DFT results

| Crystal | Symmetry | Case | experiment | Method | Result |
|---|---|---|---|---|---|
| In2AlNAs2 (1 0 0) | Imm2 | 3.8 Å film | - | r2SCAN | ionisation energy 5.12 eV |
| defect chalcopyrite cadmium gallium selenide | I-4 | under -0.5% of biaxial strain in the (001) plane | unstrained CdGa2Se4 (I-4): a = 5.743, c = 10.756 Å (structure refinement) | PBE | unit cell dimension a 5.839 angstrom; c-axis lattice parameter 11.06 angstrom |
| NiRu2Al3 | P-3m1 | - | - | MACE-MPA-0 (machine-learned potential) | ΔH_mix relative to RuAl (Pm-3m) and NiAl (Pm-3m) -29.03 meV per atom |
| In5GaTe3Se3 | Cm | sheet, 1 layer | - | r2SCAN+D3(BJ) | electron affinity (EA) 3.94 eV |